First-principles data

SnSi3C2Ge2 (Pmm2, orthorhombic), +2.4% biaxial strain in the (100) plane
functional: PBE
electronic density of states near the Fermi level (within about 0.2 eV): 0.222 states/eV per atom

In5PAs2Sb2 (Cm, monoclinic), -3.6% biaxial strain in the (010) plane, other dimensions held
functional: HSE03
calculated Eg: 0.6 eV

rock-salt GaAs
functional: SevenNet-0 (machine-learned potential)
Debye characteristic temperature from elastic data: 277.7 K
expt.: GaAs (phase not stated): Debye temperature = 353 K (single crystal, 100 K, calorimetric)

Si
functional: GFN1-xTB (tight binding)
empirical Vickers hardness estimate: 7.095 GPa
polycrystalline longitudinal elastic wave velocity vl: 8.314 km s⁻¹
polycrystalline shear wave velocity: 4.706 km s⁻¹
Debye characteristic temperature from elastic data: 556.2 K
expt.: microindentation hardness = 1150 kgf/mm², longitudinal speed of sound = 8.4 km/s (298 K), transverse speed of sound = 5.4 km/s, Debye temperature = 645 K (single crystal, 280 K)

La2ZnTiO6 (Fm-3m, cubic)
functional: r2SCAN
volume per atom: 12 Å3/atom
expt.: La2ZnTiO6 (P21/c): volume = 12.33 Å³/atom (diffraction)

Pb3S2Se (P-3m1, trigonal)
functional: PBEsol
remark: doubtful
directionally averaged hole effective mass (harmonic mean): 0.118 mₑ

Ba2HgTeO6 (Fm-3m)
functional: PBEsol
heat of formation: -1.8 eV/atom

LaYO3 (P21/m)
functional: PBE
lattice constant a: 5.986 Å
b lattice parameter: 3.787 Å
lattice constant c: 6.690 Å
crystal density: 6.040 g/cm³
average distance from each atom to its closest neighbor: 2.295 Å
conventional unit-cell parameter β: 90.88 degrees

TbCoAgB2 (I-4m2, tetragonal)
functional: PET-OMat-S (machine-learned potential)
heat of formation: -0.1 eV/atom

Li2Al2SiGe3O12 (P1, triclinic), -1.6% uniaxial strain along [100]
functional: PBE
volume per atom: 11 Å3/atom

Hf4Nb (P-3m1), at 0.5 GPa
functional: LDA
ΔV/V0: -0.392 %

CdI2, sheet
functional: SCAN
ionization energy: 6.6 eV